Formula  Symmetry  Theory  Computed direct band gap [eV]  expt.
LaF3  Pnma, no. 62  DFT-r2SCAN  7.23  LaF3 (P-3c1): band gap = 11.2 eV (at an unstated temperature)